Simulation summary

hybrid DFT (HSE06) predicts that CdMg7S6Se2 (P3m1) (+2% equibiaxial strain in (0001)) has a theoretical smallest direct gap of 3.409 eV, a direction-averaged hole mass mh (harmonic mean) of 0.723 mₑ, a strain energy per atom of 5.831 meV atom⁻¹ and a mean in-plane stress (negative in compression) of 1.986 GPa.

DFT (r2SCAN) predicts that zircon-type LuVO4 (I41/amd) (-1.5% biaxial strain in the (001) plane) (remark: doubtful) has a direction-averaged hole mass mh (harmonic mean) of 6.350 mₑ.

hybrid DFT (HSE06) predicts that LaAlS3 (R-3c) (-3% [1-100] uniaxial strain) (remark: doubtful: the cells may differ in a second way, such as a distortion that only some of them made, so their differences needn't come from the stated change) has a theoretical smallest direct gap of 2.199 eV.

DFT (r2SCAN) gives PtN2 (Pa-3) (+0.8% biaxial strain in the (001) plane) a volume per atom of 9.5 Å^3/atom.

DFT (r2SCAN) gives Y2SnTe4 (Cm) (pressurized to 1 GPa) a direction-averaged hole mass mh (harmonic mean) of 0.775 mₑ.

HISS predicts that Co3RuAl2 (Cm) (remark: doubtful: the cell isn't fully relaxed) has a net spin moment of 1.16 Bohr magnetons per atom.

DFT (r2SCAN) predicts that Fe2Al3Si (Fd-3m) has a theoretical E_gap of 0.00 eV.

DFT (r2SCAN) gives WC-type MoC a DOS near EF (about ±0.2 eV) of 0.197 states/eV per atom, an average vF of 5.815 10⁵ m/s, a shear modulus (VRH average) of 249.5 GPa, a modulus of elasticity (Hill average) of 609.0 GPa, a stiffness matrix element C11 of 639.8 GPa and a stiffness matrix element C12 of 226.2 GPa.

DFT (r2SCAN) gives Y4SiGeTe2 (Cmmm) a theoretical E_gap of 0.00 eV.

RPA@PBEsol gives Co3Pd (P-6m2) (spins ferromagnetic) (remark: doubtful: it includes the strain energy of another functional's geometry) a heat of formation of 0.02 eV atom⁻¹.

r2SCAN+D3(BJ) gives Nb2W2S7Te (P3m1) a DOS near EF (about ±0.4 eV) of 0.430 states/eV per atom.

rVV10 gives C10H12As2 (P-1) (remark: doubtful: two programs disagree under rVV10) an average electron effective mass of 5.09 mₑ.

Experimentally, unstrained Nb3Si (Pm-3n) has a band gap of 0 eV (a metal, no gap). hybrid DFT (HSE06) predicts that A15 Nb3Si (-2.25% equibiaxial strain in (001)) has a theoretical E_gap of 0.00 eV.

Experimentally, Ba3Nb2O8 (R-3m) has a volume of 17.29 Å³/atom (diffraction). MACE-MPA-0 (machine-learned potential) gives palmierite-type Ba3Nb2O8 (R-3m) a volume per atom of 18.4 Å^3/atom.

hybrid DFT (HSE06) predicts that CoRh3As4P4 (P1) has a theoretical E_gap of 0.61 eV.

r2SCAN+rVV10 predicts that Cu2Sn3ZnO6 (P4mm) has a DOS near EF (about ±0.4 eV) of 0.233 states/eV per atom.

As measured, unstrained ZnS (8-layer polytype, P63mc) has a volume of 19.71 Å³/atom (diffraction). DFT (r2SCAN) predicts that 8H-ZnS (+1.2% equibiaxial strain in (11-20)) has a volume per atom of 19.8 Å^3/atom.

GW (G₀W₀@r2SCAN) gives Sc3GaAl4N8 (Cm) (-2% equibiaxial strain in (010)) a theoretical E_gap of 4.49 eV.

mBEEF gives NaRhCl6 (R-3) (remark: doubtful: the cells may be in different spin or electronic states, so their differences needn't come from the stated change) a DOS near EF (about ±0.2 eV) of 1.016 states/eV per atom.

hybrid DFT (HSE06) predicts that LiIrF6 (R-3m) has a theoretical E_gap of 1.73 eV.

BEEF-vdW gives BaSrLa2N2O2 (R3m) (R3m ordering, 30% unlike pairs) (remark: doubtful: it includes the strain energy of another functional's geometry) a heat of formation of -1.96 eV atom⁻¹.

DFT (r2SCAN) gives Rh3Co5 (Pmm2) a net spin moment of 1.47 Bohr magnetons per atom.

hybrid DFT (HSE06) predicts that Rb4RuO4 (C2/m) (keeping the Cs4RuO4 lattice) has a theoretical E_gap of 1.95 eV.

hybrid DFT (HSE06) predicts that Ti4Ru3 (R-3) (remark: doubtful: it includes the strain energy of another functional's geometry) has a heat of formation of -0.81 eV atom⁻¹.

hybrid DFT (HSE06) predicts that SnSi2 (Pmna) has a theoretical E_gap of 0.00 eV.

OFR2 gives NbW8 (I4/mmm) (-3% equibiaxial strain in (001)) a DOS near EF (about ±0.2 eV) of 0.394 states/eV per atom.

r2SCAN+D3(BJ) predicts that AsGaO3 (P4mm) has a volume per atom of 11.6 Å^3/atom.

r2SCAN-L predicts that K2BiRuO6 (Fm-3m) has a volume per atom of 14.8 Å^3/atom.

rSCAN gives Ta2B (I4/mcm) (+1.5% equibiaxial strain in (001)) a DOS near EF (about ±0.2 eV) of 0.448 states/eV per atom.

DFT (PBEsol) predicts that W2CrMn (Fm-3m) (remark: without LO-TO splitting) has an ω_max(Γ) of 294 cm^-1.

hybrid DFT (HSE06) predicts that Sc4Pd3 (R-3m) has a heat of formation of -0.87 eV atom⁻¹.

AM05 predicts that Mg4SSeTe2 (C2/m) has a heat of formation of -1.06 eV atom⁻¹.